{"formula": "Y3IrAl3SnGe", "sg": "P-6, hexagonal", "xc": "DFT (PBEsol)", "near-Fermi-level density of states (DOS, window half-width ≈ 0.2 eV) [states/eV per atom]": 0.258}
{"formula": "wolframite-type ZnWO4", "case": "pressure: 10 GPa", "xc": "hybrid DFT (HSE06)", "cell length a [Å]": 4.613, "length of lattice vector b [Å]": 5.612, "c [Å]": 4.864, "ρ [g/cm^3]": 8.260, "average distance from each atom to its closest neighbor [Å]": 1.854, "minimum first-shell distance around Zn [Å]": 2.001, "expt.": "ZnWO4 (P2/c): a = 4.699, b = 5.729, c = 4.937 Å (single crystal, 293 K, single-crystal X-ray diffraction, on the paper's own axes); ZnWO4 (sanmartinite, P2/c) at ambient pressure: density = 7.872 g/cm³ (X-ray density)"}
{"formula": "COSe", "sg": "R3m, rhombohedral", "case": "+4.5% (10-10) biaxial strain, out-of-plane dimension fixed", "xc": "HSE06+D3", "electron effective mass [m_e]": 1.48}
{"formula": "Pb4SSe2Te", "sg": "P-4m2, tetragonal", "xc": "ωB97X", "computed band-gap energy [eV]": 4.37}
{"formula": "CuAgCdSiSe2Te2", "sg": "Ama2", "xc": "DFT (PBEsol)", "energy relative to the C2 ordering [meV/atom]": 7.433}
{"formula": "Al4TaC5", "sg": "I4/m, tetragonal", "xc": "HISS", "computed band-gap energy [eV]": 0.00}
{"formula": "Ag3Sn", "sg": "P63/mmc, hexagonal", "xc": "DFT (PBEsol)", "formation energy from the elements [eV atom⁻¹]": -0.05, "expt.": "Ag3Sn (ε, Pmmn): formation enthalpy = -16.7 kJ/mol (298 K, nominal composition Ag0.744Sn0.256, tin solution calorimetry)"}
{"formula": "Gd2Ni8PbGe", "sg": "Immm, orthorhombic", "xc": "hybrid DFT (HSE06)", "remark": "doubtful: it includes the strain energy of another functional's geometry", "formation energy from the elements [eV atom⁻¹]": -0.31}